Calculated properties

Crystal & Symmetry & System & Method & Remark & Result & experiment \\
\hline
MgZrSb & No. 139 & (0 0 1) surface, 7.4 Å slab & HSE12s+SOC & - & theoretical VBM–CBM gap 0.00 eV & - \\
IrCo & No. 187 & - & DFT-HSE06 & - & theoretical VBM–CBM gap 0.00 eV & - \\
CsGdZnTe3 & No. 63 & neutral Xe in an interstitial position, 36-atom simulation cell & DFT-HSE06 & - & theoretical largest gap near E_F 1.865 eV; theoretical HOMO-LUMO gap 1.865 eV; net spin magnetisation per cell 42 μ_B; maximum site-projected spin moment 7.052 μ_B & CsGdZnTe3 (Cmcm): optical gap = 2.13 eV (at an unstated temperature, by optical absorption, on a single crystal) \\
In2GaTe2Se & No. 107 & (1 0 0) surface, 6.3 Å slab & DFT-r2SCAN & - & surface energy 0.30 J/m² & - \\
sodium metathioborate (NaBS2) & No. 167 & S-site As (2-fold site), 1-in-24 replacement & SevenNet-l3i5 (machine-learned potential) & - & substitutional energy 1.96 eV & - \\
BaPdP & No. 109 & (1 1 0) surface, 12.4 Å slab & DFT-HSE06 & - & WF 3.04 eV & - \\
CdSnS2 & No. 186 & (11-20) surface, 4.0 Å slab & DFT-r2SCAN & - & electron affinity χ 3.26 eV & - \\
body-centered cubic tantalum & - & substitutional Sc, 1-in-32 replacement & DFT-r2SCAN & - & substitutional energy 0.91 eV & - \\
SrPt2As2 & No. 14 & (0 1 0) surface, 4.5 Å slab & DFT-HSE06 & - & WF 3.49 eV & - \\
Li3Ba2NbN4 & No. 15 & (0 0 1) surface, 9.6 Å slab & r2SCAN+SOC & doubtful: it includes the strain energy of another functional's geometry & surface energy 0.93 J/m² & - \\
MnFe6Ga6 & No. 71 & neutral vacancy on the Ga sublattice (10-fold site), 26-atom simulation cell & DFT-PBEsol & - & density of states N(E) averaged over approximately E_F ± 0.4 eV 0.599 states/eV per atom; spin polarization near the Fermi level -11.14 %; net spin magnetisation per cell 28.24 μ_B; maximum site-projected spin moment 3.603 μ_B & - \\
HgZnTe2 & No. 186 & Zn-site Ga, 1-in-8 replacement & DFT (LDA) & doubtful: it includes the strain energy of another functional's geometry & substitutional energy 0.81 eV & - \\
VB2F8 & No. 12 & neutral Li in an interstitial position, 33-atom simulation cell & r2SCAN+rVV10 & - & net spin magnetisation per cell 10 μ_B; maximum site-projected spin moment 2.733 μ_B & - \\
HfPdIn2 & No. 123 & neutral In antisite on the Pd site, 32-atom supercell, elemental reference states & DFT-r2SCAN & - & E_f 2.19 eV & - \\
SrMg2WN4 & Pmn21 & neutral N vacancy (3-fold site), 32-atom cell & DFT-r2SCAN & - & net spin magnetisation per cell 1 μ_B; maximum site-projected spin moment 0.193 μ_B & - \\
Sr2PdCuAs2 & P-6m2 & Ca substituting for Sr, 1 in 8 & DFT-r2SCAN & - & substitutional energy 0.14 eV & - \\
potassium hexafluorozirconate (K2ZrF6) & No. 15 & neutral K self-interstitial, 54-atom simulation cell & DFT-HSE06 & - & theoretical largest gap near E_F 6.606 eV; theoretical HOMO-LUMO gap 1.234 eV; net spin magnetisation per cell 1 μ_B; maximum site-projected spin moment 0.498 μ_B & - \\
MnRh3Zn4 & No. 123 & neutral Mn antisite on the Zn site (next to 8 Rh and 6 Zn), 32-atom simulation cell & PBEsol+DMFT & - & maximum dynamically screened moment of a d shell in the paramagnetic state 3.772 μ_B; max. d-shell μ_inst 3.903 μ_B & - \\
ThCuPO & No. 129 & (1 0 0) surface, 7.7 Å slab & BEEF-vdW & doubtful: it includes the strain energy of another functional's geometry & surface energy 1.42 J/m² & - \\
Pd5Se & P-1 & - & MS-B86bl & - & density of states N(E) averaged over approximately E_F ± 0.4 eV 0.712 states/eV per atom & - \\
Mg7HgS2Te6 & No. 6 & - & PET-OMat-S (machine-learned potential) & - & volume 31.7 A^3/atom & - \\
Sc2ZrN3 & No. 164 & Zr-site Mo, 1-in-4 replacement & PBEsol+DMFT & - & maximum dynamically screened moment of a d shell in the paramagnetic state 0.499 μ_B; max. d-shell μ_inst 1.757 μ_B & - \\
La2Ni2Zn & No. 12 & - & DFT-PBEsol & - & volume 19.5 A^3/atom & - \\
BeHgGeSe4 & No. 82 & neutral vacancy on the Hg sublattice, 35-atom supercell, elemental reference states & MACE-MPA-0 (machine-learned potential) & - & E_f 1.33 eV & - \\
CN & Pnnm & - & GW (G0W0 from r2SCAN) & - & theoretical largest gap near E_F 5.678 eV; theoretical HOMO-LUMO gap 5.678 eV & - \\
calcium stannate (CaSnO3) & - & (110) surface slab, about 12 Å thick, orientation given in the ordered crystal's axes, with barium in place of the outermost calcium & DFT-HSE06 & doubtful: the cells may differ in a second way, such as a distortion that only some of them made, so their differences needn't come from the stated change & electron affinity χ 1.89 eV & - \\
thallium chloride (TlCl) & No. 225 & - & PET-MAD-S 1.6 (machine-learned potential) & - & formation energy per atom -1.19 eV per atom & TlCl (cubic, Pm-3m): formation enthalpy = -203.7 kJ/mol \\
TiCo & No. 63 & (0 0 1) surface, 7.9 Å slab & HSE12 & - & density of states N(E) averaged over approximately E_F ± 0.2 eV 0.296 states/eV per atom & - \\
BaAgBi & No. 194 & - & DFT-PBEsol & - & theoretical VBM–CBM gap 0.00 eV & - \\
SrCaTi2O6 & I-42m & (100) surface, 8.1 Å film & vdW-DF2 & - & electron affinity χ 3.87 eV & - \\
AlSnS2 & No. 140 & (1 0 0) surface, 7.8 Å slab & DFT-r2SCAN & - & average distance from each atom to its closest neighbor 2.405 Å; film thickness (nucleus to nucleus) 5.841 Å; shortest nearest-neighbor distance 2.282 Å & - \\
Hf2N2Se & No. 194 & (11-20) surface, 5.4 Å slab & HISS & - & theoretical minimum vertical band gap 2.651 eV & - \\